Crystal, Symmetry, Case, Functional, Remark, Magnetic moment [μB/atom], experiment
CuCo, "R-3m, no. 166", "(11-20) face, 5.0 Å film", PBE+rVV10L, -, 0.88, -
Na3CoF6, Fm-3m, -, MS2, -, 0.40, -
MnTe2, -, "(001) thin film, about 8 Å thick, with Cr for the outermost Mn", r²SCAN, -, 0.81, -
Co2Ni2GeSi3, Amm2, -, PBEsol, -, 0.07, -
CsCl-type CoSi, "Pm-3m, no. 221", "(110) face, 9.7 Å film", LDA, -, 0.12, -
NiCoFe2, "Cmcm, no. 63", "(001) face, 8.2 Å film", PBEsol, -, 2.01, -
AlCuCo2, "C2/c, no. 15", -, r²SCAN, -, 0.77, -
Mn2Fe2Ni7Pt5, I-42m, -, PBE, -, 1.23, -
VHfO4, "P21, no. 4", -, PBEsol+U, -, 0.17, -
B2 CoBe, -, "(110) face, 7.3 Å film", PBEsol, -, 0.28, -
CoFe3, -, "(010) thin film, about 8 Å thick ({110} on the underlying cubic axes), with Pd for the outermost Co", r²SCAN, -, 2.40, -
ZrTiCrN3, "Imm2, no. 44", -, r²SCAN, -, 0.38, -
α-Fe, -, -, PBEsol, -, 2.18, saturation moment per atom 2.2 μB (bcc)
FeNi3, -, "(111) thin film, about 8 Å thick, with Pt for the outermost Ni", PBE, doubtful, 1.08, -
RuCo2, P-3m1, "(0001) surface, 18.7 Å film", LDA, -, 0.90, -
Al4ZnLiNi4Fe2, "Pm, no. 6", -, PBE, -, 0.09, -
L11 CuNi, "R-3m, no. 166", "(11-20) face, 6.2 Å film", PBEsol, doubtful, 0.18, -
CoZrH3, "Cmcm, no. 63", "(100) face, 3.5 Å film", PBE, -, 0.25, -
PdFe2Ru, "P4/mmm, no. 123", -, PBEsol, not the ground state, 1.70, -
RuCoGeSi, -, "(100) film, about 14 Å thick (on the ordered crystal's own axes), with Sn for the outermost Ge", PBE, -, 0.08, -
TiN, -, "(110) thin film, about 9 Å thick, with Ta for the outermost Ti", PBEsol, -, 0.00, -
Cd3FeO4, Fmmm, -, PBE, not the ground state, 0.31, -
MnPS3, "C2/m, no. 12", -, optB88-vdW, not the ground state, 0.99, -
Na2MnN2, P-3m1, "(11-20) surface, 8.9 Å film", r²SCAN, -, 0.46, -